Computed values

According to revPBE+D3(BJ), wurtzite ZnS (space group P63mc) (+2% biaxial strain in the (0001) plane) has a cell volume per atom of 20.3 Å3/atom. Experimentally, unstrained ZnS (P63mc) has a volume of 19.81 Å³/atom (diffraction). At the DFT (PBE) level, Au2S (space group Pn-3m) (P = 4 GPa) shows a m_h* (harmonic average over directions) of 0.448 m₀.